First-principles data

We ran PBEsol on rutile niobium dioxide and found that its average volume per atom is 11.7 Å³/atom. In the lab, NbO2 (I41/a) shows a volume of 11.71 Å³/atom (diffraction). We ran PBE on VNiB2 in Pnma, No. 62 and found that its net magnetic moment μ is 0.00 μB/atom. When NiFe in C2/m, No. 12 (-1.5% (100) biaxial strain) is calculated with PBE, the DOS near EF (about ±0.2 eV) is 0.865 states/eV per atom, the average Fermi velocity is 3.023 10⁵ m/s, the spin polarization P close to the Fermi level is -63.17 %, the largest atomic spin magnetic moment is 2.615 μ_B, the strain energy is 6.800 meV atom⁻¹ and the average in-plane stress (tensile positive) is -6.296 GPa. In the lab, unstrained Fe0.5Ni0.5 (alloy, Fm-3m) shows an ordered moment of 2.6 μB (for Fe, neutron diffraction and magnetometry). When ScAgC2 in P4/nmm, No. 129 (under 2 GPa) is calculated with LDA, the average volume per atom is 12.0 Å³/atom. When LaRuFe2O6 in R3, No. 146 is calculated with PBE (remark: doubtful), the computed E_gap is 0.00 eV. When InGa2N3 in R3, No. 146 (+1.2% (0001) biaxial strain) is calculated with PBE, the lattice strain Δd/d0 of the (0001) planes is -0.655 %. When BVSi2 in R3m (at 4 GPa) is calculated with PBE, the relative volume change is -2.708 %. We ran PBEsol on an isolated sheet of MnFeSSe (remark: doubtful) and found that its E_vac − EF is 4.50 eV. When beta-gallium(II) sulfide (+1.5% (0001) biaxial strain) is calculated with HSE06@PBE, the computed minimum direct band gap is 2.152 eV. As measured, unstrained GaS (hexagonal, P63/mmc) has a smallest direct gap of 3.05 eV. We ran LDA on fcc gold and found that its mass density is 19.36 g/cm³. Experiment gives it a density of 19281 kg/m³ (hard drawn). We ran GLLB-SC on Mg2Cd2SeTe3 in Fmm2, No. 42 and found that its hole eff. mass (directional harmonic avg.) is 0.377 m₀. We ran PET-OMat-S (machine-learned potential) on WSn2S3Se3 in P3m1 (remark: doubtful: it includes the strain energy of another functional's geometry) and found that its ΔEf is -0.28 eV atom⁻¹. When NbSe2Br2 in C2/m (+2.4% biaxial strain in the (001) plane) is calculated with PBE+D3(BJ), the a-axis lattice constant is 6.761 Å, the lattice parameter b is 11.96 Å, the lattice parameter c is 6.943 Å, the mass density is 5.242 g/cm³, the avg. NN distance rNN is 2.558 Å and the minimum distance from Br to its nearest neighbors is 2.776 Å. Experimentally, NbSe2Br2 (C2/m) has a = 6.662, b = 11.677, c = 7.083 Å (293 K, X-ray diffraction, on the paper's own axes). We ran PBE0 on Pb2SnTiO6 in Fm-3m, No. 225 (remark: doubtful: the step to a band edge, which was taken from another method's bands, may not hold here) and found that its computed minimum direct band gap is 4.798 eV. We ran PBEsol on TaCrP8 in C2, No. 5 (-1% (001) biaxial strain) and found that its DOS near EF (about ±0.2 eV) is 0.250 states/eV per atom, its strain energy is 3.893 meV atom⁻¹ and its average in-plane stress (tensile positive) is -3.934 GPa. When Si7Ge3Sn4 in R3m, No. 160 (+3% (10-10) biaxial strain) is calculated with PBE, the DOS near EF (about ±0.4 eV) is 0.146 states/eV per atom.